{"formula": "Se8 Ti3 Zr1", "case": "neutral missing selenium atom (next to 2 Ti and 1 Zr) in a sheet, 36-atom cell", "xc": "hybrid DFT (HSE06)", "remark": "doubtful", "ionization energy [eV]": 5.27}
{"formula": "Ba1 Mo1 O6 Sb1", "sg": "P312, #149", "case": "(11-20)-oriented surface, 10.8 Å film", "xc": "DFT (r2SCAN)", "ionization energy [eV]": 6.61}
{"formula": "Bi2 Ge1 Se5 Sn1", "sg": "Cm, #8", "case": "(010)-oriented surface, 11.6 Å film", "xc": "optB86b-vdW", "ionization energy [eV]": 4.84}
{"formula": "Ga3 In2 Sb5", "sg": "I-4m2, #119", "case": "(100)-oriented surface, 6.7 Å film", "xc": "PBEsol+D3", "ionization energy [eV]": 4.48}
{"formula": "SC16 GaAs", "sg": "Pa-3", "case": "(001) surface, 10.4 Å film", "xc": "WC", "ionization energy [eV]": 4.80, "measured": "GaAs (F-43m): ionisation energy 5.4 eV ((001) face, c(2x8) reconstruction, corrected value, ultraviolet photoemission)"}
{"formula": "Si2Se", "case": "sheet", "xc": "SG4", "ionization energy [eV]": 4.63}
{"formula": "plumboselite (Pb3SeO5)", "sg": "Cmc21", "case": "sheet, 2 layers", "xc": "r2SCAN+rVV10", "ionization energy [eV]": 5.58}
{"formula": "SnI2", "sg": "C2/m", "case": "sheet, 1 layer", "xc": "optB88-vdW", "ionization energy [eV]": 6.07, "measured": "SnI2 (C2/m): ionisation energy 5.64 eV (film, UPS)"}
{"formula": "Fe2O3", "case": "(100) film, about 10 Å thick, with V for the outermost Fe", "xc": "DFT (r2SCAN)", "remark": "doubtful", "ionization energy [eV]": 4.85}
{"formula": "CaO2", "case": "(001) film, about 14 Å thick, with Sr for the outermost Ca", "xc": "DFT (r2SCAN)", "ionization energy [eV]": 2.97}
{"formula": "Ac1 Br1 O1", "sg": "P4/nmm, #129", "case": "(100)-oriented surface, 10.7 Å film", "xc": "HSE12s", "ionization energy [eV]": 6.26}
{"formula": "H1 Se2 V1", "sg": "R3m, #160", "case": "atomically thin sheet, 3 layers", "xc": "vdW-DF3-opt1", "ionization energy [eV]": 5.68}
{"formula": "Al2 Ca1 Se4", "case": "(100) surface slab, about 7 Å thick (on the ordered crystal's own axes), with S for the outermost Se", "xc": "DFT (r2SCAN)", "ionization energy [eV]": 6.65}
{"formula": "Cd4 S3 Te1", "sg": "R3m, #160", "case": "(11-20)-oriented surface, 4.2 Å film", "xc": "SG4", "ionization energy [eV]": 5.70}
{"formula": "YTaO4", "sg": "I41md", "case": "(110) surface, 4.9 Å film", "xc": "MS2", "ionization energy [eV]": 7.72}
{"formula": "Bi2 Co1 Ti4", "sg": "I4/mcm, #140", "case": "(101)-oriented surface, 4.4 Å film", "xc": "HSEsol", "ionization energy [eV]": 4.36}
{"formula": "Cd4 Mg1 S3 Te2", "sg": "I-4m2, #119", "case": "(100)-oriented surface, 6.5 Å film", "xc": "r2SCAN+D3(BJ)-ATM", "ionization energy [eV]": 5.49}
{"formula": "zinc-blende InP", "sg": "F-43m, #216", "case": "(110)-oriented surface, 18.7 Å film", "xc": "DFT-LDA", "ionization energy [eV]": 5.32, "measured": "ionisation energy 5.69 eV ((110) face, photoelectric threshold)"}
{"formula": "In1 N4 Sc2 Y1", "sg": "Imma, #74", "case": "(110)-oriented surface, 6.9 Å film", "xc": "DFT (PBEsol)", "ionization energy [eV]": 3.81}
{"formula": "Ba2SeTe", "sg": "Pmmn", "case": "(010) surface, 13.5 Å film", "xc": "DFT-LDA", "ionization energy [eV]": 4.16}
{"formula": "Cu1 Mg1 P2 Y1", "sg": "P3m1, #156", "case": "(11-20)-oriented surface, 12.0 Å film", "xc": "DFT (PBEsol)", "ionization energy [eV]": 3.84}
{"formula": "As1 B4 P2 Sb1", "sg": "Cm, #8", "case": "(010)-oriented surface, 6.7 Å film", "xc": "HSE03", "ionization energy [eV]": 5.73}
{"formula": "alpha-LiMgN", "sg": "F-43m, #216", "case": "(110)-oriented surface, 5.3 Å film", "xc": "hybrid DFT (HSE06)", "ionization energy [eV]": 4.46}
{"formula": "Cu1 K1 O2", "sg": "Cmcm, #63", "case": "(100)-oriented surface, 8.9 Å film", "xc": "GAM", "ionization energy [eV]": 3.55}
{"formula": "Bi1 Br6 Cs1 Li2", "sg": "R-3, #148", "case": "(11-20)-oriented surface, 6.9 Å film", "xc": "DFT (PBEsol)", "ionization energy [eV]": 6.57}
{"formula": "Cd4 Mg1 O5", "sg": "I-4, #82", "case": "(100)-oriented surface, 11.8 Å film", "xc": "HSE03", "ionization energy [eV]": 6.20}
{"formula": "Br1 F2 K3", "sg": "Immm, #71", "case": "(100)-oriented surface, 10.7 Å film", "xc": "DFT (r2SCAN)", "ionization energy [eV]": 5.14}
{"formula": "Cl3 Tl1 Zn1", "sg": "C2/m, #12", "case": "(001)-oriented surface, 9.7 Å film", "xc": "DFT (r2SCAN)", "ionization energy [eV]": 7.34}
{"formula": "Ga2TeSe", "sg": "P63mc", "case": "sheet, 1 layer", "xc": "r2SCAN+D3(BJ)", "remark": "doubtful", "ionization energy [eV]": 5.70}
{"formula": "BaMnP2S8", "sg": "P-3", "case": "(10-10) surface, 10.0 Å film", "xc": "HSEsol", "ionization energy [eV]": 6.52}
{"formula": "Ba2 Bi1 Li2 Sb1", "sg": "P-6m2, #187", "case": "(11-20)-oriented surface, 4.9 Å film", "xc": "DFT (PBEsol)", "ionization energy [eV]": 2.75}
{"formula": "Hg1 S2 Se1 Zn2", "sg": "R3m, #160", "case": "(11-20)-oriented surface, 7.9 Å film", "xc": "r2SCAN+D3(BJ)", "ionization energy [eV]": 5.93}